DFT results

PBE+D4 gives NaAlTe2 in I4/mcm, tetragonal (uniaxial [100] strain of +1.5%) a volume of 27.9 Å³ per atom. When unstrained CaTiO3 (Pnma) is measured, the volume is 11.18 Å³/atom (diffraction). PBE gives cubic calcium titanate (under biaxial strain of +1% in the (001) plane) a volume of 11.8 Å³ per atom. rev-vdW-DF2 gives B2NSb in P-6m2, hexagonal a volume of 15.4 Å³ per atom. PBEsol predicts that B3P2N in Cmc2_1, orthorhombic has a volume of 9.6 Å³ per atom.